First-principles data

[GW (G₀W₀@PBE)] 2H-silicon carbide, +2% biaxial strain parallel to (0001): calculated minimum vertical band gap = 4.696 eV; vs experimental value: unstrained SiC (3C, F-43m): smallest direct gap = 6.0 eV (298 K)
[LDA] hexagonal boron nitride, -1.5% strain applied along the [0001] axis: ΔE vs. the undeformed cell = 0.284 meV/atom, σ (uniaxial, tension positive) = -0.785 GPa
[rev-vdW-DF2] In2SeS (P-6m2): effective mass of electrons = 0.09 m_0
[PBEsol] Li4BaMgSi2 (Pmm2), -1.2% biaxial strain in the (100) plane (remark: doubtful: the average over energy may be far from the value at the Fermi level itself, and can even change the other way): D(E) averaged from about 0.2 eV below to about 0.2 eV above E_F = 0.160 states/eV per atom
[r2SCAN] ordered CaZr0.5Ti0.5O3 (P4/mmm, #123) (remark: doubtful): effective mass of electrons = 0.72 m_0
[PBEsol] Co (cobalt) (Fm-3m, #225): elastic tensor component C12 = 198.4 GPa, elastic tensor component C44 = 169.0 GPa, maximum site-projected spin moment = 1.732 μB, Poisson's ratio (Voigt–Reuss–Hill average) = 0.289, polycrystalline P-wave velocity = 6.600 km s⁻¹, polycrystalline shear wave velocity = 3.592 km s⁻¹; vs experimental value: C12 = 160 GPa (298 K), C44 = 92 GPa (298 K), Poisson's ratio = 0.337 (β (fcc), 298 K); Co (P63/mmc): longitudinal speed of sound = 5.73 km/s (polycrystal); Co (cubic close-packed (fcc), nanocrystalline, Fm-3m): ordered moment = 1.8 μB (film, 21.6 nm, for Co, 300 K, SQUID magnetometry); Co (fcc + hcp): transverse speed of sound = 2.98 km/s (polycrystal, cast, mixed 33% fcc and 67% hcp)
[PBE] ordered Al0.75Ga0.25P (P-43m, #215): formation energy per atom = -0.58 eV/atom
[PBE+U] copper nickel oxide (Cu3NiO4) (Pmn2_1, #31): maximum site-projected spin moment = 1.880 μB
[TPSS] tungsten nickel germanide (WNiGe) (P4/nmm, #129): D(E) averaged from about 0.2 eV below to about 0.2 eV above E_F = 0.367 states/eV per atom
[PET-OMat-S (machine-learned potential)] Rh-Cu-Al compound RhCuAl2 (P4mm, #99): elastic tensor component C11 = 122.6 GPa, elastic tensor component C12 = 160.9 GPa, elastic tensor component C13 = 100.9 GPa, elastic tensor component C33 = 249.4 GPa, elastic tensor component C44 = 84.77 GPa
[LDA] ordered GeS1.25Se0.75 (P3m1, #156), under +2.4% shear between [1-100] and [0001]: D(E) averaged from about 0.4 eV below to about 0.4 eV above E_F = 0.204 states/eV per atom
[r2SCAN] magnesium cobalt oxide (MgCoO2) (R-3m, #166): formation energy per atom = -2.08 eV/atom
[PBEsol] gadolinium yttrium telluride (GdYTe2) (P-6m2, #187), +1.2% biaxial strain parallel to (11-20): magnetic moment per atom = 2.10 μ_B/atom
[PBE+U] strontium chromium manganese oxide (Sr2CrMnO5) (Ima2, #46): formation energy per atom = -2.58 eV/atom
[PBE+D3(BJ)] ordered W0.75Mo0.25S2 (P-6m2, #187), -1.5% biaxial strain parallel to (0001): (0001) out-of-plane strain = 0.498 %
[PBE] AuGaTe2 (R-3m), at 2 GPa: D(E) averaged from about 0.2 eV below to about 0.2 eV above E_F = 0.501 states/eV per atom, ⟨v_F⟩ = 8.435 10⁵ m/s
[PBE] Hf3Ag3Sn2 (P4mm): D(E) averaged from about 0.2 eV below to about 0.2 eV above E_F = 0.314 states/eV per atom
[PBEsol] MoSi2-type Al2Os, +1.6% biaxial strain parallel to (001): ΔE vs. the undeformed cell = 8.418 meV/atom, average in-plane stress (tensile positive) = 5.989 GPa
[rVV10] ordered MoS0.25Se1.75 (Pm, #6) (remark: doubtful): effective mass of electrons = 0.53 m_0
[GFN1-xTB (tight binding)] ordered AlP0.75As0.25 (Cm, #8): Debye characteristic temperature from elastic data = 438.2 K
[SevenNet-l3i5 (machine-learned potential)] potassium thallium chloride (KTlCl2) (P-3m1, #164): VRH shear modulus G = 7.22 GPa, Hill-averaged Young's modulus = 18.87 GPa, elastic tensor component C11 = 22.70 GPa, elastic tensor component C12 = 10.87 GPa, elastic tensor component C13 = 12.23 GPa, elastic tensor component C33 = 32.74 GPa
[PBEsol] ordered PbHf0.5Ti0.5O3 (P4mm, #99) (remark: doubtful): VRH shear modulus G = 51.18 GPa, Hill-averaged Young's modulus = 135.8 GPa, elastic tensor component C44 = 30.60 GPa, Poisson's ratio (Voigt–Reuss–Hill average) = 0.326, polycrystalline P-wave velocity = 4.641 km s⁻¹, polycrystalline shear wave velocity = 2.357 km s⁻¹
[PET-OMAD-S (machine-learned potential)] cubic cadmium sulphide (F-43m, #216), -3% strain applied along the [001] axis: volume = 24.6 Å^3/atom; vs experimental value: unstrained CdS (F-43m): volume = 24.81 Å³/atom (diffraction)
[PBE+U] SrGdSi4N7 (P63mc): a-axis length = 6.090 Å, lattice constant c = 9.944 Å
[PBE] La-In compound LaIn3 (Pm-3m, #221) (remark: doubtful): ⟨v_F⟩ = 5.991 10⁵ m/s
[LDA] Bi3InS3Se3 (R3m, #160), -1% biaxial strain parallel to (001): calculated E_gap = 0.48 eV
[PBEsol] InMnBr3 (R3m) (remark: not the ground state): density ρ = 4.676 g/cm³, mean distance to the closest neighbouring atom = 2.710 Å, a-axis length = 7.391 Å, lattice constant c = 9.220 Å, average of the 2 shortest interatomic distances from the Br site = 2.632 Å
[PET-MAD-S 1.6 (machine-learned potential)] bcc potassium: VRH shear modulus G = 1.26 GPa, Hill-averaged Young's modulus = 3.35 GPa, elastic tensor component C11 = 3.68 GPa, elastic tensor component C12 = 3.18 GPa, elastic tensor component C44 = 3.09 GPa, Poisson's ratio (Voigt–Reuss–Hill average) = 0.333; vs experimental value: shear modulus = 1.3 GPa (bcc), Young's modulus = 3.53 GPa (bcc), C11 = 3.71 GPa (bcc, single crystal, 295 K), C12 = 3.15 GPa (bcc, single crystal, 295 K, adiabatic), C44 = 1.88 GPa (cubic, single crystal, 295 K), Poisson's ratio = 0.35 (bcc, 298 K, annealed)
[r2SCAN] CrVO4 (chromium vanadate) (Cmmm, #65): calculated E_gap = 0.00 eV; vs experimental value: CrVO4 (orthorhombic CrVO4-type (phase III), Cmcm): band gap = 2.62 eV (powder, 300 K, optical absorption)
[MACE-MPA-0 (machine-learned potential)] ordered Ba0.5Sr0.5MnO3 (Fm-3m, #225) (remark: not the ground state): lowest Γ-point phonon frequency excluding acoustic modes (imaginary reported as negative) = -99.00 cm^-1
[PBEsol] TiHfCN (Cm), -0.75% uniaxial strain along [010]: volume = 10.7 Å^3/atom
[AM05] B1 lanthanum antimonide: D(E) averaged from about 0.2 eV below to about 0.2 eV above E_F = 0.158 states/eV per atom, ⟨v_F⟩ = 5.380 10⁵ m/s